DFT results

Calculations on cubic beryllium telluride (F-43m) with RPBE yield an optical permittivity ε_opt of 7.30. In the lab, BeTe (F-43m) shows an electronic permittivity of 6.9.